First-principles data

GaSBr, As substituting for S in a sheet, 25% As by DFT-HSE06 (remark: doubtful: the step to a band edge, which was taken from another method's bands, may not hold here) → vacuum work function 6.11 eV
hexagonal InS (indium sulfide) (No. 194), 2D sheet, number of layers: 1 by r2SCAN+D4 → calculated lowest direct band-gap energy E_dir 2.411 eV; vs measured: bulk InS (orthorhombic, Pnnm): smallest direct gap = 2.58 eV (single crystal, 10 K, optical absorption)
FeCoB (Fmmm) by DFT-PBEsol → atomic volume 8.6 Å3/atom
monoclinic Sn2GeSb6S3Te9 (No. 8) by DFT-HSE06 (remark: doubtful: it includes the strain energy of another functional's geometry) → mixing enthalpy with respect to R3m GeSb2STe3 and R3m SnSb2STe3 -0.772 meV atom⁻¹
HfTiSi2 (hafnium titanium silicide), (100)-oriented film, ca. 7 Å thick, in the ordered crystal's own setting, outermost Ti sites occupied by Zr by revPBE (remark: doubtful: so small a gap may close between the k-points) → calculated electronic band gap 0.02 eV
Ti4Ru5Ni (P4/mmm), Fe substituting for Ru (next to 4 Ni, 6 Ru and 4 Ti), 10% Fe by DFT-PBE → density of states within about 0.4 eV of the Fermi energy 0.684 states/eV per atom, spin polarization around the Fermi energy -25.34 %, total magnetization of the cell 4.552 μB, largest atomic spin magnetic moment 2.416 μB
orthorhombic Sr3As4 (strontium arsenide) (No. 43), (010) slab, 4.4-Å-thick slab by HSE06@PBE → E_vac − E_VBM 3.77 eV
tetragonal MgC2 (magnesium carbide) (No. 139), (001) slab, 8.4-Å-thick slab by HSE06@PBE → CBM depth below vacuum 3.72 eV
monoclinic BaHgPb intermetallic (No. 12), (001) slab, 6.1-Å-thick slab by DFT-PBEsol → mean distance to the closest neighbouring atom 3.191 Å, distance between the top and bottom atomic planes of the slab 3.739 Å, minimum nearest-neighbour distance 3.036 Å
orthorhombic VGeSi(110) (No. 22), 8.2-Å-thick slab by DFT-PBE → specific surface energy 1.88 J/m^2
orthorhombic PtGe2 (platinum germanide) (No. 58), (010) slab, 6.2-Å-thick slab by DFT (LDA) (remark: doubtful: it includes the strain energy of another functional's geometry) → specific surface energy 1.30 J/m^2
orthorhombic HfZr2TiN2 (hafnium zirconium titanium nitride) (No. 38) by DFT-PBE → atomic volume 15.1 Å3/atom
trigonal Hf4Se3Te5 (No. 156), phosphorus atom occupying a selenium lattice site (site 3 of 3), doped with 11.1% phosphorus by PBE+D3(BJ) → density of states within about 0.4 eV of the Fermi energy 0.244 states/eV per atom
orthorhombic PtPdZn2 intermetallic (No. 63), (010) slab, 8.1-Å-thick slab by DFT-PBEsol → specific surface energy 1.71 J/m^2
HP3-SiS2, arsenic atom occupying a sulfur lattice site, doped with 25% arsenic by PBE+D3(BJ) → total magnetization of the cell 1 μB, largest atomic spin magnetic moment 0.306 μB
tetragonal NbV4Si3 (niobium vanadium silicide) (No. 140) by vdW-DF2 → atomic volume 14.6 Å3/atom
tetragonal SrCuNiAs2 (strontium copper nickel arsenide) (No. 119), (100) slab, 8.3-Å-thick slab by DFT-PBEsol → vacuum work function 3.77 eV
CdTe (cadmium telluride), (110) slab, 9.2-Å-thick slab by DFT-r2SCAN (remark: doubtful: it includes the strain energy of another functional's geometry) → specific surface energy 0.26 J/m^2
I-Cu2WS4 by PET-OMAD-S+D3(BJ) (machine-learned potential) → atomic volume 19.3 Å3/atom
hexagonal BN (No. 187), 2D sheet, N = 2 layers by PBE0 → calculated lowest direct band-gap energy E_dir 6.670 eV; vs measured: BN (hexagonal (layered), P63/mmc): smallest direct gap = 6.42 eV (film, 300 K, photocurrent excitation spectroscopy)
monoclinic Zn3CdSn2O8 (zinc cadmium tin oxide) (No. 6), neutral vacancy on the zinc sublattice (site 1 of 3), 28 atoms per supercell by DFT-r2SCAN (remark: doubtful: the cell isn't fully relaxed) → calculated largest gap near EF 1.304 eV, calculated HOMO-LUMO energy gap ΔEHL 0.000 eV
orthorhombic TiVO4 (titanium vanadium oxide) (No. 31), (100) slab, 8.7-Å-thick slab by DFT-PBE → density of states within about 0.2 eV of the Fermi energy 0.248 states/eV per atom, spin polarization around the Fermi energy 73.66 %, largest atomic spin magnetic moment 0.855 μB
orthorhombic LiBiSeTe (No. 31) by optB88-vdW (remark: doubtful: it includes the strain energy of another functional's geometry) → formation enthalpy -0.58 eV/atom
monoclinic W2MoS6 (tungsten molybdenum sulfide) (No. 8), 2D sheet, number of layers: 1 by AM05 → calculated electronic band gap 1.65 eV
trigonal In5AlN6 (indium aluminum nitride) (No. 156), neutral vacancy on the nitrogen sublattice (site 4 of 6), relative to the pure elements, supercell of 36 atoms by DFT-PBE → defect formation energy 1.92 eV
B2 RbCl by PET-OMat-S+D3(BJ) (machine-learned potential) → atomic volume 30.3 Å3/atom; vs measured: RbCl (Fm-3m): volume = 35.60 Å³/atom (diffraction)
cubic Fe3O4 (iron oxide) (No. 227) by DFT-r2SCAN (remark: not the ground state) → density of states within about 0.4 eV of the Fermi energy 1.088 states/eV per atom, spin polarization around the Fermi energy 2.45 %, largest atomic spin magnetic moment 3.747 μB; vs measured: ordered moment = 3.7 μB (powder, for Fe, 298 K, B (octahedral) site, room temperature uncertain)
Li2GeS3 (Cc) by HSEsol → calculated electronic band gap 3.41 eV
ScRu2 (P63/mmc), neutral Ru vacancy (site 2 of 2), 36-atom cell by vdW-DF-cx → density of states within about 0.4 eV of the Fermi energy 1.061 states/eV per atom
tetragonal WO3 (P4/ncc), Nb substituting for W, 1 in 8 by DFT-PBEsol (remark: doubtful) → substitutional energy 0.23 eV
triclinic SbAsP2 (No. 1), 2D sheet, N = 2 layers by PBE+D3(BJ) (remark: doubtful) → E_vac − E_VBM 3.70 eV
HfZrO4 (P21/m), neutral Hf vacancy, 24-atom cell, from the pure elements by DFT-PBEsol → defect formation energy 16.62 eV